Computed values

r2SCAN meta-GGA predicts that N5Nb2SrTi [P2_1/m, #11] has a mean atomic volume of 13.2 Å3/atom.

r2SCAN+U predicts that LiNiPO4 [Cc] has a mean atomic volume of 10.2 Å3/atom. Experimentally, LiNiPO4 (Pnma) has a volume of 9.81 Å³/atom (diffraction).

r2SCAN meta-GGA gives Fe20Lu2Ta5V3 [I-4m2, #119] a mean atomic volume of 13.7 Å3/atom.

r2SCAN meta-GGA predicts that CuOSi [C2, #5] has a mean atomic volume of 14.4 Å3/atom.

r2SCAN meta-GGA gives La6O10 [C2/m, #12] a mean atomic volume of 16.1 Å3/atom.

r2SCAN+rVV10 gives Mg3PSb [R3m, #160] a mean atomic volume of 25.3 Å3/atom.

r2SCAN+rVV10 gives TaNF2 [P-421m] a mean atomic volume of 12.1 Å3/atom.

r2SCAN meta-GGA gives AgFe2LaO6 [R32, #155] a mean atomic volume of 11.0 Å3/atom.